According to DFT-LDA, Al2In2PAs3 (C2/m) (+2.4% biaxial strain in the (001) plane) has an electronic density of states near the Fermi level (within about 0.2 eV) of 0.416 states/eV per atom.
In experiments on unstrained ZnGeP2 (I-42d), the volume is 20.05 Å³/atom (diffraction). According to DFT (PBEsol), chalcopyrite ZnGeP2 (I-42d) (-1% biaxial strain in the (110) plane) has a V/N of 19.4 A^3/atom.
At the DFT (PBEsol) level, strontium iridium cobalt boride (SrIrCoB2) (I-4m2) shows a minimum optical phonon frequency ω_min at the Γ point (imaginary modes negative) of 105.6 cm⁻¹.
At the RPA@r2SCAN level, ordered Al1.5Ga0.5NP (Cmm2) shows an enthalpy of formation of -0.76 eV per atom.